DFT results

ordered CdTe0.25S0.75 (R3m), neutral v(Cd), Cd-rich
functional: r²SCAN+rVV10
formation energy: 1.36 eV

AlScMgO4(001) surface (P21/m)
functional: r2SCAN
surface energy: 0.62 J/m²

GdNaO2 (I41/amd)
functional: HSE06
calculated least direct gap: 5.44 eV
calculated band gap with spin-orbit coupling: 5.36 eV

PbNiY (P63mc)
functional: r2SCAN
formation energy: -0.47 eV per atom

Rh7Ru5 (Amm2)
functional: r²SCAN+rVV10
bulk modulus: 318 GPa

La6SbI8 (R-3)
functional: r²SCAN+rVV10
volume: 38.7 Å³ per atom

Sc3GaN4 (Pm-3m)
functional: r²SCAN+rVV10
density: 4.95 g/cm³
energy above competing phases: 178 meV/atom
cohesive energy: 6.05 eV/atom
states at Fermi level: 0.00 per eV per atom

Ni4Si5(20-23) surface (P63/mmc), ISPIN = 1
functional: r2SCAN
surface energy: 1.64 J/m²

Cs2PdBr6O18 (R-3)
functional: r2SCAN
formation energy: -0.15 eV per atom

Zn3Ni13 (Amm2)
functional: r2SCAN
density: 9.13 g/cm³
energy above competing phases: 29 meV/atom
cohesive energy: 4.12 eV/atom
states at Fermi level: 1.02 per eV per atom

In2Ti5 (C2/m)
functional: r2SCAN
elongation of the equilibrium shape: 1.01
flatness of the equilibrium shape: 1.13
mean surface energy of the equilibrium shape: 1.703 J/m²

WB4 (P63/mmc)
functional: r2SCAN
formation energy: -0.24 eV per atom

NbTa5C6(10-1) surface (C2/m)
functional: r2SCAN
surface energy: 1.69 J/m²

Ti4SiN2 (Cmcm), (023) surface
functional: r2SCAN
surface energy: 2.18 J/m²

LuPt (Pnma), (001) surface
functional: r2SCAN
work function: 3.45 eV

tetragonal WNiSr2O6
functional: r2SCAN
density: 6.99 g/cm³
energy above competing phases: -28 meV/atom
experimental value: WNiSr2O6 (tetragonal double perovskite, I4/m): density 6.97 g/cm³ (powder, nanostructure, 292 K, X-ray density, nanocrystalline, 49 nm crystallites, XRD Rietveld refinement)

Al4Ga3Ni3 (Im-3m)
functional: r2SCAN
formation energy: -0.36 eV per atom

fcc Nd
functional: r2SCAN
volume: 35.5 Å³ per atom
experimental value: Nd (P63/mmc): volume 34.18 Å³/atom (diffraction)

GaNb3Si(001) surface (Cmmm)
functional: the study of adsorption in HSE06+D4 (starting from r²SCAN's structures)
adsorption energy of H by HSE06+D4: -1.156 eV

ScCaSb (I4/mmm)
functional: r²SCAN+rVV10
volume: 27.3 Å³ per atom

hcp Sc
functional: r2SCAN
elongation of the equilibrium shape: 1.04
flatness of the equilibrium shape: 1
mean surface energy of the equilibrium shape: 1.302 J/m²
formation energy of a 5 nm particle: 0.253 eV per atom
sphericity of the equilibrium shape: 0.96

ordered Ga0.75Al0.25N (Pm)
functional: DD-r²SCANH with spin-orbit coupling
calculated band gap: 4.38 eV
experimental value: Ga0.75Al0.25N (alloy): optical gap 4.2 eV (film, nanostructure, 10 K, approximate absorption edge, waveguide layer in GaN quantum dot heterostructure, photoluminescence excitation)

Al15Cu8SiO32 (C2/m)
functional: r²SCAN+U
remark: the magnetic order is undecided
largest atomic moment: 0.67 μB
magnetisation: 0.16 T
size of the spin polarisation at Fermi level: 100 %
lead of parallel spins over the best other order: 3 meV per magnetic atom

Bi2Te3 (P21/m)
functional: r²SCAN+rVV10
shear modulus: 13 GPa
Young's modulus: 33 GPa
experimental value: Bi2Te3 (R-3m): shear modulus 18 GPa (polycrystal, 300 K, resonant ultrasound), Young's modulus 32 GPa

NbSe4 (P4/mcc)
functional: r2SCAN
magnetic moment: 0.00 μB per atom

Al2BeSiN4(111) surface (I-42m)
functional: r2SCAN
remark: may be polar
surface energy: 3.26 J/m²

InNi4Ce (F-43m)
functional: r2SCAN
calculated band gap: 0.00 eV

AlMg2AgSe4 (I-42m)
functional: r²SCAN+rVV10
volume: 25.2 Å³ per atom

La5CaSe8 (I-4)
functional: r²SCAN+rVV10
formation energy: -2.33 eV per atom

SnZrSc(10-10) surface (P63/mmc)
functional: r2SCAN
work function: 3.64 eV

Sn7Be8TiAs16(103) surface (I-4)
functional: r2SCAN
remark: may be polar
surface energy: 0.91 J/m²

InY2 (Pnma), ISPIN = 1
functional: r2SCAN
calculated band gap: 0.00 eV